First-principles data

| compound | symmetry | case | method | result | measured |
|---|---|---|---|---|---|
| BeMgF<sub>4</sub> | Cmcm | - | DFT (r2SCAN) | shear modulus G 41 GPa; E 100 GPa | - |
| Ti<sub>2</sub>HfO | Cmmm | - | DFT (r2SCAN) | net magnetization 0.00 Bohr magnetons per atom | - |
| silicon ditelluride | I-43m | without spin polarization | r2SCAN+rVV10 | ρ<sub>calc</sub> 3.76 g cm⁻³; cohesive energy 3.29 eV/atom | SiTe2 (CdI2 type, P-3m1): density = 4.39 g/cm³ (pycnometry) |
| CaIrO3-type ferric oxide | - | - | hybrid DFT (HSE06) | enthalpy of formation -1.57 eV/atom | Fe2O3 (haematite, R-3c): formation enthalpy = -824.2 kJ/mol, or -1.708 eV/atom (298.15 K) |
| In<sub>3</sub>SbS<sub>2</sub> | Pmn2<sub>1</sub> | - | r2SCAN+rVV10 | shear modulus G 21 GPa; E 53 GPa | - |
| Pb<sub>2</sub>Sc<sub>3</sub>N<sub>2</sub> | R-3m | (0001)-oriented surface | DFT (r2SCAN) | surface formation energy 0.10 J/m2 | - |
| ilmenite CdTiO3 | R-3 | - | r2SCAN+U | V/N 11.8 A^3/atom | volume = 11.85 Å³/atom (diffraction) |
| BiCs<sub>3</sub>O | P3<sub>1</sub> | H at an interstitial site | the study of a defect (r2SCAN+rVV10, against HSE06's band edges) | defect formation energy E<sub>f</sub> (E<sub>F</sub> at midgap, most favorable chemical potentials) 0.76 eV | - |
| Hf<sub>2</sub>ScLi<sub>7</sub>N<sub>6</sub> | P-31m | - | DFT (r2SCAN) | bulk elastic modulus 141 GPa | - |
| OsNb | P4/mmm | - | DFT (r2SCAN) | enthalpy of formation -0.18 eV/atom | - |
| Zr<sub>2</sub>MgTbNaB<sub>5</sub> | P-3 | - | r2SCAN+rVV10 | elongation of the crystal's equilibrium form 1; equilibrium crystal shape (ECS) flatness 6.89; relative area of the most exposed facet family in the Wulff construction 79 %; Wulff-shape surface energy Σγ_hkl A<sub>hkl</sub>/ΣA_hkl 0.61 J/m2; formation energy of a 5 nm nanoparticle -0.590 eV/atom; equilibrium morphology sphericity 0.52 | - |
| Ag<sub>3</sub>LaO<sub>6</sub> | P2<sub>1</sub>/m | O-site N | the study of a defect (r2SCAN, against HSE06's band edges) | defect formation energy E<sub>f</sub> (E<sub>F</sub> at midgap, most favorable chemical potentials) 2.77 eV | - |
| InCdAsTe | Pmn2<sub>1</sub> | - | r2SCAN+rVV10 | V/N 31.2 A^3/atom | - |
| InCd<sub>3</sub>AgTeSe<sub>4</sub> | Cm | - | r2SCAN+rVV10 | bulk elastic modulus 49 GPa | - |
| Hf<sub>4</sub>Sc<sub>19</sub>LaN<sub>24</sub> | I4/mmm | - | DFT (r2SCAN) | shear modulus G 165 GPa; E 395 GPa | - |
| Zr<sub>4</sub>Tl<sub>2</sub>N<sub>3</sub> | P-3m1 | - | DFT (r2SCAN) | ρ<sub>calc</sub> 9.30 g cm⁻³; cohesive energy 5.88 eV/atom; D(E<sub>F</sub>) 0.432 per eV per atom | - |